Simulation summary

With r2SCAN+rVV10, we obtain for a (1 1 2) slab of CdZnTe<sub>2</sub> in P-4m2 an ionization potential of 5.5 eV.
Calculations on a (2 1 0) slab of LiSrSb in Pnma with r2SCAN meta-GGA yield an ionization potential of 4.0 eV.
With r2SCAN+rVV10, we obtain for a (0 0 1) slab of kolbeckite (ScPO<sub>4</sub>·2H<sub>2</sub>O) an ionization potential of 7.3 eV.
Calculations on a (0 1 0) slab of Ca<sub>2</sub>BiO<sub>2</sub>(AsO<sub>4</sub>) in Cmc2<sub>1</sub> with r2SCAN+rVV10 yield an ionization potential of 7.2 eV.
Calculations on a (11-20) slab of AlSiCN in P3m1 with r2SCAN meta-GGA yield an ionization potential of 5.3 eV.
With r2SCAN+U, we obtain for a (1 1 0) slab of Mg<sub>2</sub>MnF<sub>6</sub> in P4<sub>2</sub>/mnm an ionization potential of 6.6 eV.
As measured, CsSnCl3 (Pm-3m) has an ionisation energy of 6.44 eV (film, UPS aligned with DFT DOS). Calculations on a (1 1 0) slab of cubic cesium trichlorostannate with r2SCAN+rVV10 yield an ionization potential of 5.0 eV.
Calculations on the (101) surface of SrZnO2 in Pnma with r2SCAN meta-GGA yield an ionization potential of 4.3 eV.
Calculations on the (001) surface of Cs2KMg2F7 in I4/mmm with r2SCAN meta-GGA yield an ionization potential of 5.7 eV.
Calculations on a (0 0 1) slab of KMgP in P4/nmm with r2SCAN meta-GGA yield an ionization potential of 2.0 eV.
Calculations on a (0 1 0) slab of strontium trisulfide in Aea2 with r2SCAN meta-GGA yield an ionization potential of 5.0 eV.
With r2SCAN meta-GGA, we obtain for a (0 1 0) slab of brownmillerite C4AF an ionization potential of 5.3 eV.
With r2SCAN+rVV10, we obtain for a (0 0 1) slab of calcium hexafluorophosphate in P-4m2 an ionization potential of 10.8 eV.
Calculations on a (10-14) slab of double perovskite La<sub>2</sub>MgGeO<sub>6</sub> with r2SCAN meta-GGA yield an ionization potential of 6.3 eV.
Calculations on a (0 1 0) slab of AlAsSe<sub>3</sub> in Cmc2<sub>1</sub> with r2SCAN+rVV10 yield an ionization potential of 5.5 eV.
With r2SCAN+U, we obtain for a (1 0 0) slab of sodium tetratitanate in C2/m an ionization potential of 5.8 eV.
With r2SCAN meta-GGA, we obtain for a (1 0 4) slab of Ni<sub>6</sub>O<sub>7</sub> in P-1 an ionization potential of 5.1 eV.
With r2SCAN meta-GGA, we obtain for the (112) surface of YS2 in P21/c an ionization potential of 4.9 eV.
With r2SCAN meta-GGA, we obtain for the (10-11) surface of CaBe2P2 in P-3m1 an ionization potential of 3.9 eV.
With r2SCAN+rVV10, we obtain for a (0 0 1) slab of ScSbTe<sub>3</sub> in Pnma an ionization potential of 5.1 eV.
With r2SCAN meta-GGA, we obtain for a (1 1 1) slab of Sr<sub>2</sub>CaMoO<sub>6</sub> in P2<sub>1</sub>/c an ionization potential of 5.5 eV.
Calculations on a (2 0 1) slab of Li<sub>6</sub>Ti<sub>2</sub>O<sub>7</sub> in C2/c with r2SCAN meta-GGA yield an ionization potential of 5.5 eV.
Calculations on a (1 0 0) slab of Ga<sub>2</sub>AlN<sub>3</sub> in Cmc2<sub>1</sub> with r2SCAN meta-GGA yield an ionization potential of 6.1 eV.
Calculations on a (1 1 0) slab of Y<sub>2</sub>HfO<sub>5</sub> in Cmcm with r2SCAN meta-GGA yield an ionization potential of 5.8 eV.
With r2SCAN meta-GGA, we obtain for a (0001) slab of calcium magnesium nitride in P-3m1 an ionization potential of 3.2 eV.
Calculations on the (010) surface of CaAlSiN3 in Cc with r2SCAN meta-GGA yield an ionization potential of 4.8 eV.
Calculations on a (1 0 -2) slab of BaMgCrF<sub>7</sub> in P2<sub>1</sub>/c with r2SCAN+U yield an ionization potential of 6.8 eV.
Calculations on a (1 0 0) slab of dmitryivanovite (calcium monoaluminate) with r2SCAN meta-GGA yield an ionization potential of 5.0 eV.
Calculations on a (0001) slab of brizziite (sodium metaantimonate) with r2SCAN+rVV10 yield an ionization potential of 5.6 eV.
Calculations on a (01-15) slab of Ba<sub>2</sub>CaB<sub>6</sub>O<sub>12</sub> in R-3 with r2SCAN meta-GGA yield an ionization potential of 5.9 eV.
Calculations on a (0 1 0) slab of barium chlorate in Fdd2 with r2SCAN meta-GGA yield an ionization potential of 7.4 eV.
Calculations on a (0 1 0) slab of silicon monoselenide in Cmc2<sub>1</sub> with r2SCAN+rVV10 yield an ionization potential of 5.0 eV.